r2SCAN predicts that ordered In0.5Al0.5Sn in P4/mmm, tetragonal has a volume of 24.7 Å³/atom.

Measurements on SrF2 (Fm-3m) find a volume of 16.26 Å³/atom (diffraction). PET-OMat-S (machine-learned potential) gives SrF2 in Pnnm, orthorhombic a volume of 20.1 Å³/atom.

optB88-vdW predicts that InSi5 in P4/mmm, tetragonal has a volume of 18.1 Å³/atom.

rev-vdW-DF2 predicts that ZrTi2Te6 in P-31m, trigonal has a volume of 28.9 Å³/atom.

rev-vdW-DF2 gives RhCu2Al3 in P-3m1 a volume of 13.2 Å³/atom.

PBEsol predicts that Ge3Si2C in I-4m2, tetragonal (biaxial ε∥ = +0.5%, (001) plane) has a volume of 18.0 Å³/atom.

LDA+U gives ZnAlInTiO6 in R3, rhombohedral a volume of 10.2 Å³/atom.

BLYP gives PdSnS2 in R-3m, rhombohedral a volume of 20.9 Å³/atom.

r2SCAN predicts that Cs2BiOF5 in I4mm, tetragonal (remark: doubtful: two programs disagree under PBEsol) has a volume of 22.6 Å³/atom.

r2SCAN gives CsVOBrCl3 in P1 (+2% biaxial strain in the (100) plane) a volume of 29.6 Å³/atom.

LDA predicts that BaLi2Te2 in I4/mmm, tetragonal has a volume of 26.6 Å³/atom.

r2SCAN+D3(BJ)-ATM predicts that RbHS in P2_1/m, monoclinic (biaxial ε∥ = +1.5%, (010) plane) has a volume of 26.3 Å³/atom.

HSE06 predicts that ordered Mg0.5Hg0.5O in R-3m, rhombohedral (uniaxially strained by -1% along [1-100]) has a volume of 13.4 Å³/atom.

PET-MAD-S 1.6 (machine-learned potential) predicts that BaMgAu2Al2 in P-3m1, trigonal has a volume of 23.0 Å³/atom.

HSE06 predicts that La5Si2O12 in C2/m, monoclinic has a volume of 14.3 Å³/atom.

MS1 gives Hf2NbSb in P4/mmm, tetragonal a volume of 20.2 Å³/atom.